Crystal & Symmetry & Case & Method & Remark & Result & expt. \\
\hline
intermetallic Ti₄CoCu₈Al₃ & P4/mmm & at 8 GPa & HSEsol & doubtful: the cell isn't fully relaxed & average volume per atom 12.6 Å^3/atom & - \\
intermetallic V₅Pd & P4/mmm & -0.8% (001) biaxial strain & CHGNet 0.3.0 (machine-learned potential) & - & average volume per atom 13.7 Å^3/atom & - \\
tetragonal NbYO₄ & - & - & GGA-PBEsol & - & average volume per atom 12.1 Å^3/atom & NbYO4 (C2/c): volume = 12.36 Å³/atom (diffraction) \\
intermetallic TiRuPtCu & Pmmm & at 6 GPa & HSE & - & calculated band-gap energy 0.00 eV & - \\